r2SCAN run on IrP2 [P21/c] (remark: without LO-TO splitting) finished: highest optical phonon frequency at Γ = 526 1/cm
r²SCAN+rVV10 run on NaSnP [P63mc, hexagonal] (remark: without LO-TO splitting) finished: highest optical phonon frequency at Γ = 326 1/cm
r2SCAN run on ordered Ba0.5Sr1.5Ge [Pmc21, orthorhombic] (remark: without LO-TO splitting) finished: highest optical phonon frequency at Γ = 149 1/cm
r2SCAN run on CaNb3O6 [Immm] (remark: without LO-TO splitting) finished: highest optical phonon frequency at Γ = 666 1/cm
r²SCAN+rVV10 run on C6H10N4O8S2Zn [P-1, triclinic] (remark: without LO-TO splitting) finished: highest optical phonon frequency at Γ = 3632 1/cm
r2SCAN run on Sr7CaRh2O12 [R32] (remark: without LO-TO splitting) finished: highest optical phonon frequency at Γ = 572 1/cm
r2SCAN run on Ca2Ru3O8 [C2/m, monoclinic] (remark: without LO-TO splitting) finished: highest optical phonon frequency at Γ = 636 1/cm
r2SCAN run on NaEuGeO4 [Pnma, orthorhombic] (remark: without LO-TO splitting) finished: highest optical phonon frequency at Γ = 808 1/cm
r²SCAN+U run on Sm2MnTiO6 [P21/c, monoclinic] (remark: without LO-TO splitting) finished: highest optical phonon frequency at Γ = 670 1/cm
r²SCAN+rVV10 run on SrSn3Se4 [Pm, monoclinic] (remark: without LO-TO splitting) finished: highest optical phonon frequency at Γ = 199 1/cm
r2SCAN run on Cu3(PO4)2 (copper phosphate) [P-1, triclinic] (remark: without LO-TO splitting) finished: highest optical phonon frequency at Γ = 1097 1/cm
r2SCAN run on Nb3Al2C [P4132, cubic] (remark: without LO-TO splitting) finished: highest optical phonon frequency at Γ = 665 1/cm
r²SCAN+U run on trirutile Cr2TeO6 (remark: without LO-TO splitting) finished: highest optical phonon frequency at Γ = 786 1/cm
r²SCAN+rVV10 run on ZrS2 (zirconium(IV) sulfide) [P63/mmc, hexagonal] (remark: has imaginary modes; without LO-TO splitting) finished: highest optical phonon frequency at Γ = 355 1/cm; vs experiment: ZrS2 (1T trigonal (phase I), P-3m1): highest zone-centre phonon = 332.7 cm⁻¹ (powder, Raman scattering)
r2SCAN run on Cu2GaBSe4 [I-4, tetragonal] (remark: without LO-TO splitting) finished: highest optical phonon frequency at Γ = 532 1/cm
r²SCAN+U run on Sr2AlMoO6 [I4/mmm, tetragonal] (remark: without LO-TO splitting) finished: highest optical phonon frequency at Γ = 852 1/cm
r2SCAN run on CuMoO3F2 [P21/m, monoclinic] (remark: without LO-TO splitting) finished: highest optical phonon frequency at Γ = 978 1/cm
r2SCAN run on Ag3PdF6 [Fmmm, orthorhombic] (remark: has imaginary modes; without LO-TO splitting) finished: highest optical phonon frequency at Γ = 607 1/cm
r2SCAN run on CsCaHfF7 [Cmcm, orthorhombic] (remark: has imaginary modes; without LO-TO splitting) finished: highest optical phonon frequency at Γ = 577 1/cm
r²SCAN+rVV10 run on elpasolite Cs2NaYBr6 [Fm-3m] (remark: has imaginary modes; without LO-TO splitting) finished: highest optical phonon frequency at Γ = 207 1/cm
r²SCAN+U run on perovskite YTiO3 [Pnma, orthorhombic] (remark: without LO-TO splitting) finished: highest optical phonon frequency at Γ = 643 1/cm; vs experiment: highest zone-centre phonon = 650 cm⁻¹ (single crystal, 80 K, polarized Raman scattering)
r2SCAN run on SrSiO3 [Pm-3m] (remark: without LO-TO splitting) finished: highest optical phonon frequency at Γ = 635 1/cm
r2SCAN run on Mg2SiO4 (magnesium orthosilicate) [P-3m1, trigonal] (remark: without LO-TO splitting) finished: highest optical phonon frequency at Γ = 982 1/cm; vs experiment: Mg2SiO4 (spinel, Fd-3m): highest zone-centre phonon = 837 cm⁻¹ (powder, micro-Raman)
r2SCAN run on ordered Ba1.5Ca0.5TiO4 [P-3m1, trigonal] (remark: has imaginary modes; without LO-TO splitting) finished: highest optical phonon frequency at Γ = 818 1/cm
r2SCAN run on AgNb2O6 [P21/c] (remark: without LO-TO splitting) finished: highest optical phonon frequency at Γ = 875 1/cm
r2SCAN run on Mg3MnNi2 [Fd-3m, cubic] (remark: without LO-TO splitting) finished: highest optical phonon frequency at Γ = 304 1/cm
r²SCAN+U run on Mg14CoFeO16 [P4/mmm, tetragonal] (remark: without LO-TO splitting) finished: highest optical phonon frequency at Γ = 630 1/cm
r2SCAN run on Ba4Sb2O9 [P63/m, hexagonal] (remark: without LO-TO splitting) finished: highest optical phonon frequency at Γ = 728 1/cm
r²SCAN+rVV10 run on Pb2Bi2Se5 [P-3m1, trigonal] (remark: without LO-TO splitting) finished: highest optical phonon frequency at Γ = 174 1/cm
r2SCAN run on AgCu2InF8 [I-4, tetragonal] (remark: has imaginary modes; without LO-TO splitting) finished: highest optical phonon frequency at Γ = 529 1/cm
r²SCAN+rVV10 run on BaFe2Se3 [Pmc21, orthorhombic] (remark: without LO-TO splitting) finished: highest optical phonon frequency at Γ = 299 1/cm; vs experiment: BaFe2Se3 (Pnma): highest zone-centre phonon = 290 cm⁻¹ (single crystal, 300 K, polarised Raman scattering)
r2SCAN run on LiCu2SbS4 [I-42m, tetragonal] (remark: without LO-TO splitting) finished: highest optical phonon frequency at Γ = 387 1/cm